At the r2SCAN level, Lu₂PdCu [Pmc2₁] shows an atomic volume of 20 Å^3/atom.
According to HSE06+D3(BJ), a Cl_Se center (site 2 of 4) in InGaSe₂ [P6̄m2] (1 in 24) (remark: doubtful: it includes the strain energy of another functional's geometry) has a substitution energy E_sub of 1.2 eV.
According to BEEF-vdW, a (1 0 0)-oriented surface of tetraberyllium boride (Be₄B) [P4/nmm] (5.0 Å film) has a surface energy γ of 2.3 J m-2.
At the PET-OMAD-S (machine-learned potential) level, TiCu₈(1 1 0) [I4/mmm] (10.9 Å film) shows a surface energy γ of 1.6 J m-2.
According to PBEsol, Sc₂Pd₃Al(101̄0) [P3̄m1] (7.8 Å film) has a surface energy γ of 1.6 J m-2.
At the PBEsol level, a W_Ta center (site 2 of 2) in ZrTa₄C₅ [I4/mmm] (1 in 20) shows a substitution energy E_sub of 1.7 eV.
At the MGGAC level, LaScAl₂(1 1 0) [P4/mmm] (5.0 Å film) shows a DOS near EF (about ±0.2 eV) of 0.710 states/eV per atom.
At the PBEsol level, Ba2AuCu [Fm-3m] shows a compression modulus of 35 GPa.
According to r2SCAN, Zr₂NiGeSi [C2/m] has a heat of formation of -0.9 eV/atom.
According to optB86b-vdW, SrMgPdGe₂(1 0 0) [I4̄m2] (8.6 Å film) (remark: doubtful) has a DOS near EF (about ±0.2 eV) of 0.481 states/eV per atom.
According to r2SCAN, U₂Co₂In(1 0 0) [P4/mbm] (3.7 Å film) has a surface energy γ of 1.8 J m-2.
According to AM05, HfIr3 [Pm-3m] has an atomic volume of 15 Å^3/atom. In the lab, it shows a volume of 15.23 Å³/atom (diffraction).
According to r2SCAN, CaCdV₂O₇ [C2] has a G_VRH of 30.23 GPa, a modulus of elasticity (Hill average) of 81.22 GPa, a mixing energy relative to Ca₂V₂O₇ and Cd₂V₂O₇ in the C2/m structure of 2.050 meV atom⁻¹, a Voigt-Reuss-Hill Poisson ratio ν_VRH of 0.343, a polycrystalline longitudinal sound velocity of 5.738 km s⁻¹ and a polycrystalline shear wave velocity of 2.803 km s⁻¹.
According to r2SCAN, Mo substituting for Ti (6-fold site) in Ti3Fe4P4 [Immm] (1 in 9) has a substitution energy E_sub of 1.7 eV.
According to PBEsol, La₄PdAg₃ [P4/mmm] has a DOS near EF (about ±0.2 eV) of 1.122 states/eV per atom, a G_VRH of 13.55 GPa, a modulus of elasticity (Hill average) of 37.87 GPa, an elastic stiffness constant C11 of 72.86 GPa, an elastic stiffness constant C12 of 57.22 GPa and an elastic stiffness constant C13 of 55.32 GPa.
According to PBEsol, Fe₄Co(101̄0) [P3̄m1] (6.3 Å film) (remark: doubtful) has a surface energy γ of 3.3 J m-2.
According to HSE06, the (001) surface of HfTi2V2N5 [I4/mmm] (10.6 Å film) has a work function Φ of 3.1 eV.
At the PBEsol level, Ba₄Mo₂S₇O [C2/m] shows a heat of formation of -1.6 eV/atom.
According to HSE06+D3(BJ), Sn2PtS5Se [Cm] has a computed band gap of 1.9 eV.
At the r2SCAN level, CsRb₄Br₅ [Immm] shows an atomic volume of 43 Å^3/atom.
According to HSE06, Mg₃Y₃PdAgAl [P6̄] (remark: doubtful) has a DOS near EF (about ±0.4 eV) of 0.533 states/eV per atom.
According to PBEsol+DMFT, Ta₅Ru₆Pt(0 0 1) [Immm] (6.3 Å film) has a largest persistent d-electron local moment in the paramagnet of 0.105 μB, a largest unscreened (instantaneous) d-shell local moment of 1.517 μB and a mass enhancement m*/m of 1.109.
According to r2SCAN+rVV10, TaNb2Mo3 [Cmmm] has an atomic volume of 17 Å^3/atom.
According to r2SCAN+SOC, a Ga_As center in Ti₂As [Pnma] (1 in 8) has a substitution energy E_sub of 1.9 eV.
At the r2SCAN+SOC level, a Na_Zr center in ZrPd₃Ge₂ [Pmc2₁] (1 in 4) shows a DOS near EF (about ±0.4 eV) of 0.442 states/eV per atom.
At the r2SCAN+rVV10 level, ScAg₃As₂O₇N [Cm] (close pair) (remark: doubtful: it includes the strain energy of another functional's geometry) shows an E_int of the pair (< 0 for attraction) of -0.537 eV.
According to PBEsol, Y substituting for Au in Nb3Au2 [I4/mmm] (1 in 10) has a substitution energy E_sub of 0.7 eV.
According to rev-vdW-DF2, a V_S⁰ center (site 3 of 3) in Pb₄SnS₅ [C2/m] (30-atom cell, from the pure elements) (remark: doubtful: it includes the strain energy of another functional's geometry) has an energy of formation of 2.2 eV.
According to LDA, a Ge_Si center in ilmenite-type zinc metasilicate [R3̄] (1 in 8) (remark: doubtful: it includes the strain energy of another functional's geometry) has a substitution energy E_sub of 3.2 eV.
At the GAM level, Nb₈Ru(1 0 1) [I4/mmm] (9.2 Å film) shows a work function Φ of 3.6 eV.
According to HSE06, a neutral Na-on-Li antisite in NaLiH2S2 [C2] (24-atom cell) has a computed maximum gap around the Fermi energy of 4.465 eV and a computed E_LUMO − E_HOMO of 4.465 eV.
At the HSE06 level, the (110) surface of AgCu4 [I4/mmm] (7.5 Å film) shows a computed band gap of 0.0 eV.